Formula; Symmetry; Case; Functional; Remark; Result; experiment
tetragonal Ba2CdIn7; P-4m2; -; rSCAN; -; near-Fermi-level density of states (DOS, window half-width ≈ 0.2 eV) 0.322 states/eV per atom; -
Co2NiAg; P21/m; -; HSE12s; doubtful: the run may have ended in a false, metastable or unconverged electronic or spin state; "near-Fermi-level density of states (DOS, window half-width ≈ 0.2 eV) 0.241 states/eV per atom; spin polarisation in the vicinity of the Fermi level -5.98 %; maximum local spin moment 2.344 μB"; -
triclinic C16H22Br6F2N2Sn; P-1; -; optB88-vdW; doubtful: the cell isn't fully relaxed; theoretical min. direct gap 1.696 eV; optical gap 2.58 eV
LaY2RhPd2Al3; Amm2; -; HSE06; -; theoretical band gap 0.0 eV; -
orthorhombic MgZn2Hg2Te5; Imm2; -; PBEsol; -; theoretical band gap 0.4 eV; -
monoclinic ZrSnS2Se2; C2/m; -; rVV10; -; bulk modulus K 35 GPa; -
rhombohedral Na2FeRuSe6; R-3; -; PBEsol; -; atomic volume 20 Å³/atom; -
TeP2O6F2; P-3; -; HSE12s; -; theoretical band gap 5.2 eV; -
monoclinic CuPS3; C2/m; C2/m-ordered, unlike-pair fraction 43%; WC; doubtful: it includes the strain energy of another functional's geometry; E − E(C2/m order, 57% unlike pairs) 171.8 meV per atom; -
tetragonal HfTa3Nb4; P4/mmm; -; GAM; -; near-Fermi-level density of states (DOS, window half-width ≈ 0.4 eV) 1.492 states/eV per atom; -
monoclinic C8H10N2; P21/c; -; r2SCAN+D3(BJ); -; "a-axis length 6.496 angstrom; unit-cell edge length c 8.756 angstrom; ρ_calc 1.297 g/cm^3; avg. NN distance r_NN 1.105 angstrom; lattice parameter β (conventional cell) 116.5 °"; -
orthorhombic SrMn2N3; Cmcm; constrained to the BaMn2N3 lattice; PBEsol; -; near-Fermi-level density of states (DOS, window half-width ≈ 0.4 eV) 0.571 states/eV per atom; -
orthorhombic MnAl6; -; uniaxially strained by -2.4% along [010]; HSE06; -; "near-Fermi-level density of states (DOS, window half-width ≈ 0.4 eV) 0.206 states/eV per atom; strain energy E_s 5.348 meV per atom; stress along the uniaxial loading direction (positive for tension) -4.835 GPa"; -
tetragonal Ti2MnRh2NiGa2; P-4m2; -; HSE12+SOC; -; theoretical band gap 0.0 eV; -
monoclinic Ru2Cu4Al5In3; C2; -; PET-OMat-S (machine-learned potential); -; atomic volume 17 Å³/atom; -
hexagonal SiGe2; P6222; -; r²SCAN; -; theoretical band gap 0.0 eV; -
rhombohedral CuSiAsS; R3m; -; LAK; -; electron band mass 0.28 mₑ; -
orthorhombic ZrW2C2; Immm; -; AM05; -; E_f -0.3 eV/atom; -
cubic RbCaRhF6; F-43m; -; PBEsol; -; theoretical min. direct gap 2.090 eV; -
orthorhombic Sc2Nb6AsP3; Amm2; -; PBEsol; -; atomic volume 16 Å³/atom; -
tetragonal Ba2CuWO6; I4/mmm; -; r²SCAN; -; atomic volume 14 Å³/atom; Ba2CuWO6 (I4/m): volume 13.37 Å³/atom (diffraction)
IrCo2PdGa4; C2/m; R-3m order; HSE06; -; theoretical band gap 0.0 eV; -
CoFe3Ni4; P4/mmm; -; PET-OMat-S (machine-learned potential); -; atomic volume 11 Å³/atom; -
tetragonal CsLiOsO4; I-4; -; r²SCAN; -; atomic volume 21 Å³/atom; -
monoclinic strontium aluminum niobate; C2/m; constrained to the Sr2TiNbO6 lattice; HSE06; -; theoretical band gap 4.5 eV; -
rhombohedral boron monoselenide; R-3m; pressurized to 1 GPa; r2SCAN+D4; -; reciprocal of the direction-averaged inverse hole effective mass 0.509 mₑ; -
A15 Nb3Pt; -; -; r2SCAN+SOC; -; near-Fermi-level density of states (DOS, window half-width ≈ 0.2 eV) 1.235 states/eV per atom; -
orthorhombic In3Al2B3P8; P222; biaxial ε_∥ = +1%, (010) plane; r²SCAN; -; electron band mass 0.29 mₑ; -
triclinic C20H19NO4; P-1; biaxial ε_∥ = -1.2%, (010) plane; rVV10; doubtful; electron band mass 6.19 mₑ; -
C32H34N2O2S2; P-1; at 3 GPa; PET-OMat-S+D3(BJ) (machine-learned potential); -; lowest zone-center optical phonon frequency (negative if imaginary) 51.24 1/cm; -
rhombohedral Sc5SeS4; R-3m; -; MACE-MPA-0 (machine-learned potential); -; lowest zone-center optical phonon frequency (negative if imaginary) 82.85 1/cm; -
orthorhombic TaAu2; Immm; -; r²SCAN; -; bulk modulus K 206 GPa; -